Computed values

| Formula | Space group | Theory | ΔHf [eV atom⁻¹] | observed |
|---|---|---|---|---|
| rock-salt CaSe | Fm3̄m, cubic | DFT (PBEsol) | -2.05 | formation enthalpy -364 kJ/mol (cubic) |
| A15 GeV₃ | - | DFT (r2SCAN) | -0.38 | formation enthalpy -141.2 kJ/mol (cubic, 298 K) |
| Ag₂KPS₄ | I4̄2m, tetragonal | HSE06+D3 | -0.60 | - |
| scacchite (MnCl2) | R-3m | DFT (PBEsol) | -1.03 | formation enthalpy -112 kcal/mol (298 K) |
| Nb2SnC MAX phase | P63/mmc | r2SCAN+D4 | -0.51 | - |
| CdCl2-type Cl₂Ni | R3̄m, rhombohedral | DFT (r2SCAN) | -1.08 | formation enthalpy -305.3 kJ/mol (298 K) |
| linnaeite (Co₃S₄) | - | vdW-DF3-opt2 | -0.56 | formation enthalpy -347.5 kJ/mol, or -0.5145 eV/atom (linnaeite, 298 K) |
| FeSi-type OsSi | - | r2SCAN0 | -0.60 | formation enthalpy -65.2 kJ/mol (298 K) |
| delta-MoN | P6₃mc, hexagonal | DFT (PBEsol) | -0.60 | MoN (phase not stated): formation enthalpy -17 kcal/mol, or -0.369 eV/atom |
| cubic La2O3 | Ia-3 | DFT (PBEsol) | -3.47 | La2O3 (hexagonal, P-3m1): formation enthalpy -428.6 kcal/mol, or -3.717 eV/atom (298 K) |
| Sc-Co compound Sc₂Co | I4/mcm, tetragonal | LAK | -0.05 | formation enthalpy -80.09 kJ/mol (powder, direct synthesis calorimetry) |
| InKO₆Te₂ | Pnma, orthorhombic | B3LYP | -1.39 | - |
| Sc-Au compound ScAu₂ | I4/mmm, tetragonal | rVV10 | -0.82 | formation enthalpy -250.2 kJ/mol (high-temperature direct synthesis calorimetry) |
| hexagonal GaInO₃ | - | hybrid DFT (HSE06) | -1.79 | - |
| Heusler Cu₂NiSn | - | DFT (LDA) | 0.03 | Cu2NiSn (alloy, Fm-3m): formation enthalpy -56.39 kJ/mol, or -0.1461 eV/atom (298 K, tin solution drop calorimetry) |
| CsYTe3O8 | R-3 | vdW-DF3-opt2 | -1.85 | - |